GeHf2O8Zr (R3m, no. 160)
functional: MACE-MPA-0 (machine-learned potential)
volume: 10.6 Å³ per atom

AgCuIn2 (P4mm, no. 99)
functional: rev-vdW-DF2
remark: doubtful
mean Fermi velocity: 9.861 10⁵ m/s

O4SiZr (F-43m, no. 216)
functional: DFT-LDA
bulk modulus: 111 GPa
measured: O4SiZr (I41/amd): bulk modulus 229.3 GPa (single crystal, 295 K, Voigt-Reuss-Hill average of measured adiabatic elastic constants)

t-O2Zr, -1% axial strain in the [001] direction
functional: DFT (PBE)
theoretical smallest direct gap: 4.067 eV
measured: O2Zr (tetragonal, P42/nmc): smallest direct gap 5.87 eV (film, nanostructure, 5 nm layers in Al2O3 nanolaminate, Al2O3 absorption subtracted, optical transmission and reflection)

hexagonal KLiO4S
functional: HSE06@PBE
theoretical smallest direct gap: 7.176 eV

Mo3Si2Zr3 (R32, no. 155), +1% (0001) biaxial strain
functional: DFT (PBEsol)
volume: 16.8 Å³ per atom

CoPtGeSi (Pm)
functional: DFT (PBE)
density of states within about 0.2 eV of the Fermi level: 0.276 states/eV per atom

Bi2GeTe4 (R3m, no. 160), +3% (0001) biaxial strain
functional: GFN1-xTB (tight binding)
energy relative to the unstrained cell: 8.551 meV/atom
mean in-plane stress, positive in tension: 1.571 GPa

K2Se5 (P212121, no. 19)
functional: PBEsol+D3(BJ)
theoretical band gap: 0.95 eV

BaOSZn (Cmcm, no. 63), -2% axial strain in the [100] direction
functional: DFT-LDA
volume: 18.3 Å³ per atom
measured: unstrained BaOSZn (Cmcm): volume 19.47 Å³/atom (240 K, diffraction)

Hf2N5Ti2Zr (Imm2, no. 44), (100)-plane biaxial strain: +1.6%, cell clamped out of plane
functional: MACE-MPA-0 (machine-learned potential)
energy relative to the unstrained cell: 10.28 meV/atom
mean in-plane stress, positive in tension: 8.950 GPa

AsIn
functional: HSE06 hybrid DFT
theoretical band gap: 0.44 eV
measured: band gap 0.36 eV (zincblende, 300 K, direct)

zinc-blende GeSi (F-43m, no. 216)
functional: DFT-LDA
shear modulus (Hill average): 59.43 GPa
Young's modulus (Hill average): 144.5 GPa
elastic constant C11: 143.7 GPa
elastic constant C12: 55.20 GPa
elastic constant C44: 72.41 GPa

PBr3 (P63), -1% biaxial strain in the (0001) plane
functional: PET-OMat-S+D3(BJ) (machine-learned potential)
volume: 33.1 Å³ per atom

In3PSb2 (P3m1, no. 156)
functional: PET-OMat-S (machine-learned potential)
volume: 33.1 Å³ per atom

AlHfNi6 (P4/mmm, no. 123)
functional: MACE-MPA-0 (machine-learned potential)
volume: 12.1 Å³ per atom